With DFT-PBEsol, we obtain for tetragonal GaCuSe2 (I-42d) (in the CuGaS2 lattice) a mean distance to the closest neighbouring atom of 2.267 Å and a mean distance d_avg of the 4 nearest atoms from the Se site of 2.282 Å.
Calculations on zinc blende AlP (F-43m) (pressure: 1.5 GPa) with DFT-HSE06 yield a calculated bandgap of 2.34 eV. In experiments on AlP (F-43m) at ambient pressure, the band gap is 2.45 eV (300 K, indirect absorption edge).
Calculations on trigonal MoHfC (P3m1) with DFT-PBEsol yield a ρλ figure of merit for basal-plane transport of 17.27 10⁻¹⁶ Ω m² and a ρ × λ parallel to the c axis of 21.75 10⁻¹⁶ Ω m².
With DFT (LDA), we obtain for γ-TiAl (P4/mmm) (at 6 GPa) a mean density of states in a window of roughly ±0.2 eV centred on EF of 0.879 states/eV per atom and an average electron speed at the Fermi level of 3.773 10⁵ m/s.
With DFT-PBEsol, we obtain for tetragonal AlRhRuMo (P4mm) an elastic constant C13 of 211.7 GPa, an elastic constant C33 of 324.1 GPa, an elastic constant C44 of 164.8 GPa, an intraband plasma frequency ωp (isotropic average) of 5.934 eV, an intraband plasma energy for polarisation parallel to the basal plane of 6.165 eV and a bare c-axis plasma frequency ωp,c of 5.442 eV.
Calculations on rhombohedral GeC (R-3m) (ε_[1-100] = +3%, uniaxial) with optB86b-vdW yield a V/N of 13.0 Å³ per atom.
Calculations on zinc blende ZnSe (F-43m) (+2% biaxial strain in (001), no Poisson relaxation) with DFT-PBE yield a calculated bandgap of 0.95 eV. As measured, ZnSe (F-43m) has a band gap of 2.7 eV (p-type).
With DFT-PBEsol, we obtain for rhombohedral SnLi8O6 (R-3) a V/N of 8.8 Å³ per atom. Experiment gives it a volume of 8.77 Å³/atom (diffraction).
With GW (G0W0 from PBEsol), we obtain for antifluorite K2S a calculated smallest valence-to-conduction band gap at the same k-point of 4.242 eV.
Calculations on tetragonal SnSi5 (I-4m2) (+1.5% (001) biaxial strain) with PET-MAD-S 1.6 (machine-learned potential) yield a V/N of 22.7 Å³ per atom.
Calculations on rock salt LiBr (pressure: 15 GPa) with DFT-PBEsol yield a Poisson's ratio (Voigt–Reuss–Hill average) of 0.273, an aggregate compressional wave velocity VP of 5.550 km s⁻¹, a vt (polycrystal) of 3.100 km s⁻¹ and a Debye temperature from elastic constants of 416.9 K. In the lab, LiBr (Fm-3m) at ambient pressure shows a Poisson's ratio of 0.256 (298 K, isotropic value quoted from compiled elastic data). In the lab, LiBr (NaCl structure, Fm-3m) at ambient pressure shows a Debye temperature of 249 K (298 K, from elastic constants, from room-temperature elastic constants). In the lab, LiBr (rock salt, Fm-3m) at ambient pressure shows a longitudinal speed of sound of 3.613 km/s (300 K, Hill average of single-crystal elastic constants, ultrasonic pulse) and a transverse speed of sound of 2.059 km/s (300 K, Hill average of single-crystal elastic constants, ultrasonic pulse).
With DFT-r2SCAN, we obtain for orthorhombic NbC (Cmcm) a V/N of 12.4 Å³ per atom. Experiment gives NbC (Fm-3m) a volume of 11.16 Å³/atom (diffraction).
With DFT-PBEsol, we obtain for tetragonal Mo2Nb (I4/mmm) a V/N of 16.0 Å³ per atom.
Calculations on θ-TaN (ε_[0001] = +1.5%, uniaxial) with DFT-PBEsol yield a mean density of states in a window of roughly ±0.2 eV centred on EF of 0.034 states/eV per atom, a strain energy per atom of 5.836 meV per atom and a uniaxial normal stress (compression negative) of 11.58 GPa.
Calculations on YCd (Pm-3m) with DFT-r2SCAN yield a mean density of states in a window of roughly ±0.2 eV centred on EF of 0.862 states/eV per atom and an average electron speed at the Fermi level of 4.234 10⁵ m/s.
Calculations on hexagonal Ga2Y (P6/mmm) (+3.6% (0001) biaxial strain) with PET-OMAD-S (machine-learned potential) yield a V/N of 20.2 Å³ per atom. Measurements on unstrained Ga2Y (P6/mmm) find a volume of 21.10 Å³/atom (diffraction).